LaCu2 (space group P6/mmm) was studied in DFT (r2SCAN), where its crystal cohesive energy equals 4.10 eV atom⁻¹.
Cr3B4 (space group Immm) was studied in revPBE+D3, where its m_spin(Cr) equals 0.00 μ_B.
Within BLYP, low-temperature germanium disulphide (space group Fdd2) (remark: it relaxed far from the starting structure) is found to have a calculated E_g of 1.82 eV. Experimentally, GeS2 (amorphous) has an optical gap of 3.15 eV.
Within vdW-DF-cx, Ti2CS (space group P63/mmc) is found to have an atomic volume of 12.2 A^3/atom. In the lab, it shows a volume of 12.49 Å³/atom (diffraction).
Within r²SCANh, FeSi-type PtAl is found to have a formation enthalpy of -1.20 eV atom⁻¹. In the lab, it shows a formation enthalpy of -47.95 kcal/mol (298 K).
chalcopyrite CuAlS2 (space group I-42d) was studied in r²SCANh, where its calculated direct gap E_g^dir equals 3.01 eV. When CuAlS2 (I-42d) is measured, the band gap is 3.5 eV (optical absorption and thermoreflectance).
Within MS2, tantalum(III) chloride (space group C2/m) is found to have an a of 6.191 Å, a cell length b of 9.818 Å, a c of 6.803 Å and a unit cell parameter beta of 104.97 °.
manganese(II) aluminate spinel (space group Fd-3m) was studied in vdW-DF3-opt2 (remark: in its own antiferromagnetic order), where its magnetic moment equals 0.00 μB/atom.
PdCrO2 (space group R-3m) was studied in revPBE, where its G (polycrystalline average) equals 61.6 GPa, its Young's modulus (isotropic average) equals 163 GPa, its isotropic Poisson ratio ν equals 0.326, its elastic modulus C11 equals 208 GPa, its elastic modulus C12 equals 87.2 GPa and its elastic modulus C13 equals 121 GPa.
lanthanum zirconium oxide pyrochlore was studied in SCAN, where its a equals 10.798 Å. Measurements on La2Zr2O7 (Fd-3m) find a = 10.808 Å (diffraction).
UAl3 (space group Pm-3m) was studied in rVV10, where its m_spin(U) equals 2.05 μ_B.
rutile-type iridium(IV) oxide was studied in DFT (r2SCAN), where its formation enthalpy equals -0.96 eV atom⁻¹. Experiment gives it a formation enthalpy of -249.4 kJ/mol.